formula, space group, theory, bulk modulus [GPa], measured
NaSc2BiO6, "R3, no. 146", optPBE-vdW, 115, -
CaAlNbIr2, "I-4m2, no. 119", DFT-PBEsol, 146, -
zinc-blende SnC, F-43m, DFT-r2SCAN, 137, -
KRb3Cl4F4, "Amm2, no. 38", SevenNet-l3i5 (machine-learned potential), 17, -
CuGe2P3, Imm2, PET-OMAD-S (machine-learned potential), 87, "CuGe2P3 (alloy, F-43m): bulk modulus 86.7 GPa"
GaAl4As3Sb2, "R3m, no. 160", PET-OMat-S (machine-learned potential), 57, -
Sr4NiPtCu2P4, "Imm2, no. 44", SevenNet-0 (machine-learned potential), 74, -
RhPt2Sn, P4/mmm, DFT-PBEsol, 233, -
Ru3Pt, Pm-3m, DFT-r2SCAN, 324, -
Sr2YAgTe4, "P2/m, no. 10", SevenNet-l3i5 (machine-learned potential), 38, -
Ba2ZrPdO6, "Fm-3m, no. 225", DFT-r2SCAN, 165, -
CdCN2, I-4m2, DFT-PBEsol, 64, -
RuRh, "P4/mmm, no. 123", DFT-r2SCAN, 311, -
CuNiGaAl, "P4mm, no. 99", DFT-HSE06, 139, -
YTi3B8, P6/mmm, DFT-r2SCAN, 228, -
CdHg3Zn2Se6, "Cm, no. 8", Stillinger-Weber (force field), 57, -